- ordered CuIn0.5Al0.5O2 in C2/m, Cu-site Pd (PdCu), x_Pd = 12.5%: PBEsol+U total magnetic moment per cell 1 μB, largest local magnetic moment (spin contribution) 0.412 μB
- Mo1 S1 Te1 in P3m1, neutral Mo antisite on the Te site (MoTe) (site 2 of 4), supercell size: 36 atoms: rev-vdW-DF2 (remark: doubtful) density of states N(E) averaged over approximately E_F ± 0.4 eV 0.251 states/eV per atom
- Te2 W1, 2D form: r²SCAN+rVV10 density of states N(E) averaged over approximately E_F ± 0.4 eV 0.174 states/eV per atom
- Al1 Sc2, slab cut parallel to the (10-10) plane, ≈13-Å-thick layer: DFT (PBEsol) work function 3.72 eV
- Pb2ZrTiO6 in P4mm: DFT (PBE) lattice parameter a 3.992 Å, cell length c 8.974 Å
- w-BN in P6_3mc, (10-10) surface, thickness t = 6.6 Å: PET-MAD-S 1.6 (machine-learned potential) specific surface energy -0.49 J/m²
- Mg1 Te1 in Cmc2_1, Te-site Bi (BiTe), biaxial ε_∥ = +1.5% on (10-10), doping level 1/16: DFT (PBE) calculated widest DOS gap near the Fermi level E_F 1.448 eV, calculated energy gap between occupied and unoccupied states 0.284 eV; vs observed: undoped Mg1 Te1 (F-43m): band gap = 3.6 eV
- Cr1 N1 in P-6m2, (11-20) surface, thickness t = 8.0 Å: r²SCAN+rVV10 net magnetic moment μ 0.49 Bohr magnetons per atom
- ordered Hf0.5Zr0.5GeO4 in I-4: MACE-MPA-0 (machine-learned potential) mean atomic volume 10.7 Å3/atom
- Ag6 Cd3 Li3 Sn4 in Cm: PET-MAD-S 1.6 (machine-learned potential) mean atomic volume 19.4 Å3/atom
- CdCl2-type NiI2, 2D form, number of layers: 3: DFT (PBEsol) (remark: not the ground state) ionization potential (IP) 5.11 eV
- C1 Ga4 in R-3m, neutral interstitial Li atom (Li_i), supercell size: 30 atoms: DFT (PBE) largest atomic shift in the host crystal 0.163 Å